PBEsol predicts that Y2BiSbSe6 [Pm] has an average volume per atom of 25.8 Å^3/atom. MACE-MPA-0 (machine-learned potential) gives B3 beryllium sulfide an average volume per atom of 14.4 Å^3/atom. HISS gives vanadium disilicide [Fddd, orthorhombic] an average volume per atom of 12.2 Å^3/atom. When VSi2 (P6422) is measured, the volume is 12.82 Å³/atom (diffraction). PBEsol+D3 gives KNaMg2As2 [P4mm] an average volume per atom of 24.3 Å^3/atom. PBE0 predicts that cubic MnZrF6 [Fm-3m] (+0.5% biaxial strain in the (001) plane) has an average volume per atom of 17.7 Å^3/atom. OFR2 predicts that TiAgInSn [Pmmm, orthorhombic] has an average volume per atom of 19.2 Å^3/atom. r2SCAN predicts that Pd4CuAuSn4 [C2/m, monoclinic] has an average volume per atom of 19.1 Å^3/atom. r2SCAN predicts that Zr6Al2P [P-62m, hexagonal] has an average volume per atom of 20.5 Å^3/atom. PBEsol gives BeAg2SnSe4 [I-42m, tetragonal] an average volume per atom of 23.8 Å^3/atom. HSE06 gives CaRuIrSi2 [I-4m2, tetragonal] an average volume per atom of 16.7 Å^3/atom. PET-OMat-S (machine-learned potential) gives wolframite indium tantalate [P2/c, monoclinic] ((001) in-plane biaxial strain of +1%) an average volume per atom of 12.7 Å^3/atom. Experiment gives unstrained InTaO4 (P2/c) a volume of 11.98 Å³/atom (diffraction). r2SCAN gives SnHg2Se2Te [Imm2, orthorhombic] (remark: doubtful: it relaxed to a cell whose proportions differ from the given one's by over 8%) an average volume per atom of 30.6 Å^3/atom. PBEsol gives In3GaAs4 [P-4m2, tetragonal] an average volume per atom of 26.8 Å^3/atom. MS0 gives Cs3TeO3F3 [R3] an average volume per atom of 22.0 Å^3/atom. r2SCAN predicts that Cd4MgHgSe5Te [Cm, monoclinic] has an average volume per atom of 29.6 Å^3/atom. Stillinger-Weber (force field) predicts that Cd2Zn3Se2Te3 [R3m, rhombohedral] has an average volume per atom of 28.1 Å^3/atom. HSE06 gives Ti3W2 [R-3m] an average volume per atom of 16.4 Å^3/atom. PET-OMat-S (machine-learned potential) gives Na4AlInI6 [C2/m, monoclinic] an average volume per atom of 37.0 Å^3/atom. HSE06 gives Mg2YCu2 [I4/mmm, tetragonal] an average volume per atom of 19.9 Å^3/atom. HSE06 predicts that BaSrPBr [R3m, rhombohedral] has an average volume per atom of 34.9 Å^3/atom. r2SCAN predicts that ScGa2AlN4 [Cmmm] has an average volume per atom of 9.6 Å^3/atom. mBEEF predicts that Ba2TlSbO6 [I4/m, tetragonal] (8 GPa) has an average volume per atom of 14.3 Å^3/atom. AM05 predicts that Mg3Hg3Se5Te [P3m1, trigonal] has an average volume per atom of 28.9 Å^3/atom. PET-OMAD-S (machine-learned potential) predicts that Ca2Ti2SnSiO10 [C2, monoclinic] ((010) in-plane biaxial strain of +0.75%) has an average volume per atom of 12.4 Å^3/atom.